Simulation summary

tetragonal Cs2ZnF5 [P4/mmm, No. 123] by optB88-vdW → formation energy -2.6 eV/atom
rhombohedral CdSnS3 [R-3, No. 148] by MACE-MPA-0+D3(BJ) (machine-learned potential) → shear modulus (Hill average) 17.27 GPa, Young's modulus (Hill average) 47.86 GPa, elastic constant C11 118.0 GPa, elastic constant C12 69.31 GPa, elastic constant C13 43.55 GPa, elastic constant C33 91.86 GPa
orthorhombic Ga3AlP2Sb2 [Cmm2, No. 35], +1.5% uniaxial strain along [001] by PBEsol (remark: without LO-TO splitting) → highest zone-center phonon frequency 385 cm-1
trigonal Be3Cu5S6Se2 [P3m1, No. 156] by MACE-MPA-0 (machine-learned potential) → shear modulus (Hill average) 25.63 GPa, Young's modulus (Hill average) 69.08 GPa, elastic constant C11 103.2 GPa, elastic constant C12 58.31 GPa, elastic constant C13 54.33 GPa, elastic constant C33 146.5 GPa
trigonal PbSi4C4Sn [P3m1, No. 156], on the lattice of GeSi4C4Sn by PET-OMat-S (machine-learned potential) → lowest optical phonon at the zone centre (negative if imaginary) -143.8 cm⁻¹
monoclinic SnGeSi2O8 [P2/m, No. 10] by RS-DDH → calculated band gap 5.3 eV
Mg3ZnO4 [Pmmm] by DD-r²SCANH → calculated smallest direct gap 6.943 eV
damiaoite (PtIn2), +1.5% shear strain between [110] and [001] by SevenNet-l3i5 (machine-learned potential) → energy relative to the unstrained cell 0.286 meV/atom, shear stress 0.268 GPa
tetragonal Zr4Si4SeS3 [I4mm, No. 107] by r2SCAN → density 5.151 g/cm³, mean distance to the nearest neighbour 2.625 Å, lattice constant a 5.031 Å, lattice constant c 16.62 Å, mean distance from S to its 5 nearest neighbours 2.747 Å, mean distance from Se to its 5 nearest neighbours 2.760 Å
rhombohedral BeZnSe2 [R3m, No. 160], +3% uniaxial strain along [0001] by HSE06 → calculated band gap 3.1 eV
tetragonal HfZrHg2 [P4mm, No. 99] by WC → volume 21 Å³/atom
tetragonal CaAlNbIr2 [I-4m2, No. 119] by vdW-DF-C09 → density of states within about 0.2 eV of the Fermi level 0.827 states/eV per atom
monoclinic Mg3AsClI2 [Pm, No. 6] by TM → formation energy -1.1 eV/atom
cubic MgRh3B [Pm-3m, No. 221] by r2SCAN → calculated band gap 0.0 eV
tetragonal Al2CS [P-4m2, No. 115] by PET-OMat-S (machine-learned potential) → formation energy -0.6 eV/atom
β-GaSe [P63/mmc] by r²SCAN+D4 → calculated band gap 1.5 eV; vs expt.: band gap 2.04 eV (hexagonal)
BeTe [P42/mnm] by r2SCAN → lowest optical phonon at the zone centre (negative if imaginary) 24.42 cm⁻¹
monoclinic MgCdHgMnO4 [Cm, No. 8] by r2SCAN (remark: not the ground state) → net magnetic moment 0.6 μB/atom
orthorhombic Hf2NbIrO8 [Cmm2, No. 35] by HSE06 → calculated band gap 1.9 eV
CdSnZn2Te4 [I-4], -1.5% uniaxial strain along [001] by r²SCAN+D3(BJ)-ATM → volume 34 Å³/atom
LiO2Cl [Cmcm] by LDA (remark: doubtful: it relaxed to a cell whose proportions differ from the given one's by over 8%) → lowest optical phonon at the zone centre (negative if imaginary) 58.28 cm⁻¹
hexagonal HfZrMoN3 [P63mc, No. 186] by HISS → calculated band gap 0.0 eV
CrB-type NbB by rev-vdW-DF2 → density of states within about 0.2 eV of the Fermi level 0.241 states/eV per atom, mean Fermi velocity 5.942 10⁵ m/s
hexagonal MnB2 [P63/mmc, No. 194] by r2SCAN → volume 8 Å³/atom; vs expt.: MnB2 (P6/mmm): volume 7.92 Å³/atom (diffraction)